Calculated properties

Calculations on a freestanding sheet of MoSeTe (uniaxial strain εyy = -0.75%, y in-plane and ⊥ shortest lattice vector) with revPBE yield an electron effective mass m* of 0.62 mₑ. With PBE+D3, we obtain for ordered CdS₀.₅Se₀.₅ (P3m1, #156) (biaxially strained by +3% in the (112̄0) plane) (remark: without LO-TO splitting) a highest-frequency Γ mode without LO–TO splitting of 248 1/cm. With DFT (LDA), we obtain for Co6Cu (P-3m1) (remark: doubtful: it includes the strain energy of another functional's geometry) a ΔHf of 0.04 eV per atom. Calculations on ordered Hf₀.₂₅Ti₀.₇₅O₂ (Cmmm, #65) (biaxially strained by +0.75% in the (010) plane) with GFN1-xTB (tight binding) yield an orientationally averaged effective hole mass (harmonic average) of 0.789 mₑ, a strain energy Es of 1.201 meV/atom and an average in-plane stress (σxx + σyy)/2 (tensile > 0) of 2.642 GPa. Calculations on a freestanding sheet of ReSTe with DFT-PBEsol (remark: doubtful) yield a workfunction of 3.85 eV. Calculations on PtNi (P3m1, #156) (biaxially strained by -0.8% in the (112̄0) plane) with MEAM (force field) yield a strain energy Es of 1.749 meV/atom and an average in-plane stress (σxx + σyy)/2 (tensile > 0) of -2.645 GPa. Calculations on SnSi₂O₆ (C222, #21) with hybrid DFT (HSE06) yield a calculated band gap of 5.36 eV. Calculations on SnInAg (Amm2, #38) with PET-OMat-S (machine-learned potential) (remark: doubtful: it relaxed to a cell whose proportions differ from the given one's by over 8%; without LO-TO splitting) yield a highest-frequency Γ mode without LO–TO splitting of 121 1/cm. Calculations on Pb₃MgO₄ (I4mm, #107) with DFT (LDA) yield an orientationally averaged effective hole mass (harmonic average) of 2.071 mₑ. With LAK, we obtain for NiPtSi₄ (R3̄m, #166) a density of states N(E) averaged over approximately EF ± 0.2 eV of 0.298 states/eV per atom. Calculations on ordered Si₀.₅Ge₀.₅ (P1, #1) (at p = 10 GPa) with Tersoff (force field) (remark: doubtful: it relaxed to a cell whose proportions differ from the given one's by over 8%) yield a volume per atom of 17.6 Å³/atom. Calculations on AlNbB₄ (Pmmm, #47) (biaxially strained by +2.4% in the (100) plane) with DFT-PBE yield a unit-cell parameter a of 3.017 angstrom, a lattice constant b of 3.390 angstrom, a lattice constant c of 5.410 angstrom, a crystal density of 4.895 g cm⁻³, a mean nearest-neighbour distance of 1.986 angstrom and a shortest B nearest-neighbour distance of 1.758 angstrom. Calculations on VReS₄ (P3̄m1, #164) with MACE-MPA-0 (machine-learned potential) (remark: doubtful: it includes the strain energy of another functional's geometry) yield a ΔHf of -0.54 eV per atom. Calculations on Cd2HgZnS4 (Cm) with r2SCAN+rVV10 (remark: doubtful: it includes the strain energy of another functional's geometry) yield a ΔHf of -0.67 eV per atom. Calculations on Ni₆BSi₂ (P6̄2m, #189) (biaxially strained by -1% in the (0001) plane) with DFT-PBEsol yield a density of states N(E) averaged over approximately EF ± 0.2 eV of 0.446 states/eV per atom. With MACE-MPA-0 (machine-learned potential), we obtain for a freestanding sheet of SnZrS₄ (uniaxial strain εyy = +2%, y in-plane and ⊥ shortest lattice vector) a strain energy Es of 2.922 meV/atom and a uniaxial stress as force per unit width (positive for tension) of 1.136 N/m. Calculations on K2NiF4-type ZrSr₂O₄ (biaxially strained by -4.5% in the (001) plane) with DFT-PBEsol (remark: doubtful) yield an orientationally averaged effective hole mass (harmonic average) of 0.787 mₑ. With vdW-DF-C09, we obtain for nickel(II) bromide (R3̄m, #166) a lowest optical-branch frequency at the BZ center (negative for an imaginary mode) of 109.5 1/cm. Calculations on SnSi3 (R3m) (+3% uniaxial strain along [0001]) with DFT-PBEsol yield a lowest optical-branch frequency at the BZ center (negative for an imaginary mode) of 79.12 1/cm. With mBJ, we obtain for lanthanum yttrium oxide (P2₁/m, #11) (remark: doubtful) an orientationally averaged effective hole mass (harmonic average) of 5.259 mₑ. With rigid-ion Morse (force field), we obtain for MgCu₂SiO₄ (P3̄m1, #164) (remark: without LO-TO splitting) a highest-frequency Γ mode without LO–TO splitting of 1090 1/cm. Calculations on high quartz (silicon dioxide) (uniaxial strain ∥ [112̄0]: +1%) with optB88-vdW yield a calculated min. direct gap of 6.358 eV. Experiment gives unstrained SiO2 (P42/mnm) an optical gap of 8.75 eV (single crystal, 290 K, optical absorption threshold). With DFT-PBE, we obtain for CuScS₂ (P3m1, #156) a lowest optical-branch frequency at the BZ center (negative for an imaginary mode) of 95.21 1/cm, a mean clamped-ion dielectric constant of 10.44 and a n_avg (long-wavelength limit, mean over directions) of 3.231. Calculations on HfZr3N4 (P-6m2) with PET-OMat-S (machine-learned potential) yield a ΔHf of -1.77 eV per atom.